Simulation summary

| formula | space group | system | method | remark | result | experimental value |
|---|---|---|---|---|---|---|
| Nb₂Ti₃C₅ | C2/m | (110) surface plane, 8.7-Å-thick slab | SevenNet-l3i5 (machine-learned potential) | - | specific surface energy 3.32 J/m^2 | - |
| β-InSe | P63/mmc | Lu substituting for In, 1 in 16 | PET-OMat-S+D3(BJ) (machine-learned potential) | - | energy of substitution -1.39 eV | - |
| RuPt₁₂Pd₃ | P4/mmm | substitutional gold on the platinum site (Au_{Pt}) (site 4 of 5), 1 of 24 replaced | DFT-r2SCAN | - | electronic DOS in a window of about ±0.4 eV centered on the Fermi energy 1.409 states/eV per atom | - |
| TaW₅Mo₆ | Immm | (001) surface plane, 13.4-Å-thick slab | DFT-HSE06 | - | calculated band gap 0.00 eV | - |
| RbLiRuF₆ | P312 | - | DFT-r2SCAN | - | net magnetic moment μ 0.22 Bohr magnetons per atom | - |
| Hf2Zr2NbS10 | P-3m1 | neutral Nb interstitial, 45-atom cell, from the pure elements | SG4 | doubtful: it includes the strain energy of another functional's geometry | E_f -0.28 eV | - |
| Y6RhTe2 | P31m | neutral Y-on-Te antisite, 27-atom cell | r2SCAN+SOC | - | electronic DOS in a window of about ±0.4 eV centered on the Fermi energy 0.903 states/eV per atom | - |
| SrYCr₂O₈ | I4̄m2 | substitutional cobalt on the chromium site (Co_{Cr}) (site 2 of 2), 1 of 6 replaced | r2SCAN+rVV10 | - | electronic DOS in a window of about ±0.4 eV centered on the Fermi energy 0.342 states/eV per atom; spin polarization near EF 49.07 %; total magnetization of the cell 5.934 μB; highest spin magnetic moment among all atomic sites 3.065 μB | - |
| ordered Ba₀.₇₅Ca₀.₂₅Se | Cmmm | - | DFT-r2SCAN | - | formation enthalpy -2.33 eV/atom | - |
| BaScTe₃ | C2/m | - | HISS+SOC | - | calculated band gap 1.62 eV | - |
| TiCo2Al | Imm2 | - | DFT-PBEsol | - | formation enthalpy -0.44 eV/atom | TiCo2Al (Fm-3m): formation enthalpy -220 kJ/mol (powder, 298 K, high-temperature direct synthesis calorimetry) |
| K₂MgZrSe₂S₂ | P2/m | - | GW (G0W0@r2SCAN) | - | calculated band gap 2.38 eV | - |
| VMnAl₂ | P4/mmm | neutral aluminum antisite on the vanadium site (Al_{V}), 32-atom cell, chemical potentials of the pure elements | DFT-r2SCAN | doubtful | E_f 0.10 eV | - |
| Ru2RhNi2Al5 | P4mm | neutral Ru vacancy (8-fold site), 40-atom cell | DFT-r2SCAN | - | electronic DOS in a window of about ±0.4 eV centered on the Fermi energy 0.379 states/eV per atom | - |
| LaPdPb | P6̄2m | (101̄0) surface plane, 13.4-Å-thick slab | DFT-r2SCAN | - | work function 2.88 eV | - |
| Fe2P2O7 | - | (010) film, about 12 Å thick, with Co for the outermost Fe | HISS | - | net magnetic moment μ 0.67 Bohr magnetons per atom | - |
| MgVO₃ | Cmcm | (010) surface plane, 5.1-Å-thick slab | HSE12s | doubtful: it includes the strain energy of another functional's geometry | specific surface energy 0.84 J/m^2 | - |
| V2CS2 | R-3m | Se substituting for S, 1 in 14 | vdW-DF3-opt1 | - | electronic DOS in a window of about ±0.4 eV centered on the Fermi energy 0.376 states/eV per atom | - |
| face-centered cubic Ag | - | (311) surface plane, 4.9-Å-thick slab | SCC-DFTB (tight binding) | - | electronic DOS in a window of about ±0.2 eV centered on the Fermi energy 0.354 states/eV per atom | - |
| Cr₃W | C2/m | - | DFT-PBEsol | doubtful: it relaxed to a cell whose proportions differ from the given one's by over 8% | electronic DOS in a window of about ±0.4 eV centered on the Fermi energy 0.768 states/eV per atom | - |
| RuCo₂Ni₂Al₅ | Cm | (112̄0) surface plane, 8.1-Å-thick slab | DFT-r2SCAN | - | net magnetic moment μ 0.24 Bohr magnetons per atom | - |
| Ti4Cu2O | Fd-3m | P substituting for O, 1 in 4 | DFT-HSE06 | - | energy of substitution 4.02 eV | - |
| Ti₃VO₈ | Immm | - | rMS-RPBEl | - | net magnetic moment μ 0.08 Bohr magnetons per atom | - |
| LaAg₉Zn₃ | P1̄ | substitutional cadmium on the silver site (Cd_{Ag}) (10-fold site), 1 of 18 replaced | DFT-r2SCAN | - | lattice parameter a 5.274 Å; lattice constant b 7.105 Å; lattice parameter c 7.194 Å; average nearest-neighbor distance at the 10-coordinate dopant site 2.824 Å; ΔV/V (per-atom volumes) 0.669 % | - |